According to DFT-PBEsol, LiNbO₃ in C2/c has an E_form of -2.61 eV/atom. Measurements on LiNbO3 (rhombohedral, R3c) find a formation enthalpy of -1342 kJ/mol (powder, 298 K, oxide melt solution calorimetry with thermochemical cycle).
According to PBE+D3, InGaAlAs₃ in Pm (remark: doubtful: it includes the strain energy of another functional's geometry) has an E_form of -0.34 eV/atom.